How well do first-principles methods describe rock-salt ThP?

Bulk modulus: expt.: 137 GPa (high-pressure X-ray diffraction) | calculated: PBEsol 122 GPa; r2SCAN 117 GPa